Computed values

Ta$_{2}$W$_{2}$S$_{5}$Se$_{3}$ in Pm by PBE+D3(BJ) -> volume 19.0 Å³/atom
B3N2P in Cm, +1.2% uniaxial strain along [010] by GFN1-xTB (tight binding) -> volume 7.9 Å³/atom
In3AlN4 in Pm by GFN1-xTB (tight binding) -> volume 16.0 Å³/atom
WMo$_{2}$ in I4/mmm by PET-OMAD-S (machine-learned potential) -> volume 15.5 Å³/atom
hexagonal gallium(III) nitride, biaxially strained by +1.5% in the (0001) plane by PBEsol -> volume 11.6 Å³/atom; vs observed: unstrained GaN (P63mc): volume = 11.52 Å³/atom (diffraction)
HfZrAlN3 in P3m1 by r2SCAN -> volume 10.7 Å³/atom
IrMoO$_{5}$ in Amm2 by LDA -> volume 12.7 Å³/atom
Fe$_{6}$Co$_{5}$Ni in Pmmm, -0.8% uniaxial strain parallel to [010] by PBE -> volume 11.5 Å³/atom
niobium diantimonide in C2/m by PBE -> volume 23.0 Å³/atom; vs observed: volume = 22.35 Å³/atom (diffraction)
Mg$_{2}$SnCdO$_{4}$ in P4/mmm by MACE-MPA-0 (machine-learned potential) -> volume 12.9 Å³/atom
CoNiSi in P3m1 by PBEsol -> volume 10.4 Å³/atom
rock salt terbium monoselenide in Fm$\bar{3}$m by MACE-MPA-0 (machine-learned potential) -> volume 24.2 Å³/atom; vs observed: volume = 23.65 Å³/atom (diffraction)
RuNi$_{4}$Si$_{10}$ in R$\bar{3}$m by revPBE -> volume 14.1 Å³/atom
BaSc$_{2}$ZrO$_{6}$ in R32 by SevenNet-l3i5 (machine-learned potential) -> volume 13.6 Å³/atom
body-centered cubic cobalt metal by LDA -> volume 10.2 Å³/atom; vs observed: Co (Fm-3m): volume = 11.17 Å³/atom (diffraction)
BaMo6S8 in R-3, -0.8% biaxial strain in the (0001) plane by PET-OMat-S (machine-learned potential) -> volume 19.9 Å³/atom; vs observed: unstrained BaMo6S8 (R-3): volume = 19.54 Å³/atom (177 K, diffraction)
GeSi$_{2}$C$_{3}$ in P6$_{3}$mc, biaxially strained by -0.8% in the (11$\bar{2}$0) plane by GFN1-xTB (tight binding) -> volume 11.5 Å³/atom
CoNi$_{4}$Si$_{10}$ in I4/m, biaxially strained by +2% in the (001) plane by GFN1-xTB (tight binding) -> volume 15.0 Å³/atom
As$_{2}$Sb$_{2}$SeTe$_{5}$ in Pm by PBE+D3(BJ) -> volume 28.4 Å³/atom
Rb$_{2}$PtH$_{4}$ in I4/mmm by MACE-MPA-0 (machine-learned potential) -> volume 21.0 Å³/atom
Ta$_{2}$NbMo$_{2}$C$_{5}$ in I4/mmm, biaxially strained by -1% in the (001) plane by PET-OMat-S (machine-learned potential) -> volume 10.8 Å³/atom
wurtzite zinc telluride in P6$_{3}$mc by CHGNet 0.3.0 (machine-learned potential) -> volume 29.6 Å³/atom; vs observed: volume = 27.59 Å³/atom (diffraction)
Sr$_{3}$NiIrO$_{6}$ in R$\bar{3}$c by PBE+U -> volume 13.9 Å³/atom
Sr$_{2}$MoO$_{4}$ in I4/mmm, pressure: 6 GPa by PBEsol -> volume 13.3 Å³/atom
ordered CdS$_{0.25}$Se$_{0.75}$ in P4/mmm by LDA -> volume 21.1 Å³/atom
zinc dichloride in Pnnm by LDA -> volume 19.1 Å³/atom; vs observed: ZnCl2 (P21/c): volume = 25.10 Å³/atom (diffraction)
Ca$_{5}$Ga$_{2}$As$_{6}$ in Pbam, biaxially strained by +2.4% in the (100) plane by PBEsol -> volume 24.3 Å³/atom; vs observed: unstrained Ca5Ga2As6 (Pbam): volume = 23.90 Å³/atom (diffraction)
ordered GaAs$_{0.6}$Sb$_{0.4}$ in Imm2 by PBE -> volume 26.1 Å³/atom
ordered NbAs$_{0.5}$P$_{0.5}$ in Imm2, +0.75% uniaxial strain parallel to [001] by PBEsol -> volume 16.4 Å³/atom
SeSi$_{3}$O$_{8}$ in C2 by PBEsol -> volume 14.4 Å³/atom
BaSrTa2O6 in P4/mmm by PBE -> volume 13.7 Å³/atom
InGaTe2 in P-6m2 by PBE+D3 -> volume 33.6 Å³/atom